First-principles data

When Cs3Bi2 in C2/c is calculated with r²SCAN, the unit-cell parameter a is 10.15 Å, the cell parameter along the b axis is 10.54 Å, the cell parameter along the c axis is 10.27 Å and the lattice angle β of the conventional cell is 105.3 degrees. When Cs3Bi2 (C2/c) is measured, a = 10.078, b = 10.321, c = 10.145 Å (on the paper's own axes).

We ran MVS on CRu$_{2}$YZn$_{2}$ in P4/mmm and found that its density of electronic states g(E) within roughly 0.4 eV on either side of the Fermi level is 0.470 states/eV per atom.

We ran HSEsol+SOC on a free-standing 2D crystal of BiGaSb$_{2}$Se$_{6}$ in Cm (2 layers) and found that its calculated E$_{g}$ (direct) is 1.016 eV.

When a sheet of Hf2TiTe6 in C2/m (2 layers) is calculated with optPBE-vdW, the workfunction is 5.01 eV.

When Zn-site P (P$_\text{Zn}$) in GeO$_{3}$Zn in Pnma (1 in 8) is calculated with r2SCAN+D3(BJ), the substitutional energy is 3.75 eV.

When CoNi$_{2}$Pd (11$\bar{2}$0) in P3m1 (5.1 Å film) is calculated with GGA-PBEsol, the calculated bandgap is 0.00 eV.

When GeH$_{3}$Rb in P2$_{1}$/m is calculated with DD-RSH-CAM, the calculated bandgap is 4.34 eV.

We ran r2SCAN-L on a neutral Ag-site vacancy (V$_\text{Ag}$) (10-fold site) in Ag$_{3}$Ca$_{5}$ in Fmmm (32-atom cell, Ag-rich) (remark: doubtful: it includes the strain energy of another functional's geometry) and found that its defect formation energy is 1.09 eV.